PtCo₆Ge₄ (P3m1, No. 156) (-1.5% biaxial strain in the (0001) plane) was studied in PBEsol, where its density of electronic states g(E) within roughly 0.4 eV on either side of the Fermi level equals 1.070 states/eV per atom, its spin polarization around the Fermi energy equals -34.58 %, its max. atomic spin moment ms equals 1.318 μ_B, its energy difference ΔE with respect to the unstrained lattice equals 5.930 meV/atom and its average in-plane stress (tensile positive) equals -4.803 GPa. Within PBEsol, AuPd₂Sr₄ (R3̄m, No. 166) (R-3m order with 100% unlike pairs) is found to have a density of electronic states g(E) within roughly 0.4 eV on either side of the Fermi level of 0.557 states/eV per atom. Within PBEsol, Sb₆AlN₃As₄ (R3m, No. 160) is found to have a density of electronic states g(E) within roughly 0.4 eV on either side of the Fermi level of 0.256 states/eV per atom. Within PBEsol, Sn₂AuCo₃ (P3̄m1, No. 164) (spins ferromagnetic) is found to have a density of electronic states g(E) within roughly 0.4 eV on either side of the Fermi level of 0.855 states/eV per atom, a spin polarization around the Fermi energy of -25.28 % and a max. atomic spin moment ms of 0.783 μ_B. Within LDA, Bi₂SnIn₉ (P4/mmm, No. 123) (+1% biaxial strain in the (001) plane) is found to have a density of electronic states g(E) within roughly 0.4 eV on either side of the Fermi level of 0.506 states/eV per atom. Al₇Cu₂Pt₅ (Cmmm, No. 65) (-1.6% biaxial strain in the (001) plane) was studied in r2SCAN, where its density of electronic states g(E) within roughly 0.4 eV on either side of the Fermi level equals 0.228 states/eV per atom and its average in-plane stress (tensile positive) equals -3.184 GPa. Within r2SCAN, Co₆TaTi₅ (Cmmm, No. 65) is found to have a density of electronic states g(E) within roughly 0.4 eV on either side of the Fermi level of 0.685 states/eV per atom, a spin polarization around the Fermi energy of 68.31 % and a max. atomic spin moment ms of 1.419 μ_B. IrMnLaP₂ (F222, No. 22) was studied in SOGGA, where its density of electronic states g(E) within roughly 0.4 eV on either side of the Fermi level equals 0.625 states/eV per atom. MoWC (Pca2₁, No. 29) (+0.8% uniaxial strain along [001]) was studied in PBEsol, where its density of electronic states g(E) within roughly 0.4 eV on either side of the Fermi level equals 0.517 states/eV per atom, its energy difference ΔE with respect to the unstrained lattice equals 0.868 meV/atom and its uniaxial stress (tension positive) equals 3.261 GPa. Within SCAN, Sn8GePb7 (P-4) is found to have a density of electronic states g(E) within roughly 0.4 eV on either side of the Fermi level of 0.192 states/eV per atom. La6FeCoC8 (P-1) was studied in HSE06, where its density of electronic states g(E) within roughly 0.4 eV on either side of the Fermi level equals 0.267 states/eV per atom. Ni₃PdTi₂HfP₄ (Pm, No. 6) was studied in HSE06, where its density of electronic states g(E) within roughly 0.4 eV on either side of the Fermi level equals 0.170 states/eV per atom. Within PBEsol, TiAuGa (P-6m2) is found to have a density of electronic states g(E) within roughly 0.4 eV on either side of the Fermi level of 0.722 states/eV per atom, a Hill shear modulus of 65.35 GPa, a Hill-averaged Young's modulus of 170.7 GPa, an elastic stiffness c11 of 270.1 GPa, an elastic stiffness c12 of 139.8 GPa and an elastic stiffness c13 of 81.21 GPa. FeMnCsO₆ (P3̄1m, No. 162) (on the lattice of CsMnOsO6) was studied in r2SCAN, where its density of electronic states g(E) within roughly 0.4 eV on either side of the Fermi level equals 0.437 states/eV per atom, its spin polarization around the Fermi energy equals 82.07 % and its max. atomic spin moment ms equals 2.718 μ_B. Al₅NiAgBa (C2/m, No. 12) (+1.5% uniaxial strain along [010], other dimensions held) was studied in r2SCAN, where its density of electronic states g(E) within roughly 0.4 eV on either side of the Fermi level equals 0.300 states/eV per atom, its energy difference ΔE with respect to the unstrained lattice equals 1.602 meV/atom and its uniaxial stress (tension positive) equals 1.780 GPa. SrCaIrAuIn4 (P1) (+1% biaxial strain in the (001) plane) was studied in r2SCAN, where its density of electronic states g(E) within roughly 0.4 eV on either side of the Fermi level equals 0.444 states/eV per atom, its energy difference ΔE with respect to the unstrained lattice equals 1.342 meV/atom and its average in-plane stress (tensile positive) equals 0.892 GPa. Ir₂P₅O₁₂ (C2/m, No. 12) was studied in r2SCAN (remark: doubtful: the average over energy may be far from the value at the Fermi level itself, and can even change the other way), where its density of electronic states g(E) within roughly 0.4 eV on either side of the Fermi level equals 0.121 states/eV per atom. Mn6FeCo5 (Immm) was studied in r2SCAN, where its density of electronic states g(E) within roughly 0.4 eV on either side of the Fermi level equals 0.649 states/eV per atom, its spin polarization around the Fermi energy equals 75.45 % and its max. atomic spin moment ms equals 3.064 μ_B. SnSi₇C₃Ge₅ (R3m, No. 160) (+2.25% shear strain between [1-100] and [11-20]) was studied in PBEsol, where its density of electronic states g(E) within roughly 0.4 eV on either side of the Fermi level equals 0.136 states/eV per atom, its energy difference ΔE with respect to the unstrained lattice equals 1.140 meV/atom and its τ equals 1.000 GPa. Within mBEEF, MoNbTi₂S₈ (Pmm2, No. 25) (-2% uniaxial strain along [100]) is found to have a density of electronic states g(E) within roughly 0.4 eV on either side of the Fermi level of 0.332 states/eV per atom. Within r2SCAN, Cu₃MoS₄ (Imm2, No. 44) is found to have a density of electronic states g(E) within roughly 0.4 eV on either side of the Fermi level of 0.382 states/eV per atom, a spin polarization around the Fermi energy of 15.41 %, a max. atomic spin moment ms of 0.565 μ_B and a configurational energy (P4̄3m ordering taken as zero) of 58.69 meV/atom. In₂Cu₅ (Cccm, No. 66) was studied in r2SCAN, where its density of electronic states g(E) within roughly 0.4 eV on either side of the Fermi level equals 0.304 states/eV per atom. Within BLYP, Mg2Ge3ZnS6 (P2/m) is found to have a density of electronic states g(E) within roughly 0.4 eV on either side of the Fermi level of 0.052 states/eV per atom. Within r²SCAN+SOC, FeO (I4/mmm) (remark: not the ground state) is found to have a density of electronic states g(E) within roughly 0.4 eV on either side of the Fermi level of 1.091 states/eV per atom, a max. atomic spin moment ms of 3.637 μ_B and a maximum absolute m_orb over all atomic sites of 0.073 μ_B. When FeO (Fm-3m) is measured, the ordered moment is 4.03 μB (for Fe, for the composition Fe₀.₉₉O, at 8 K, by neutron diffraction, on a powder).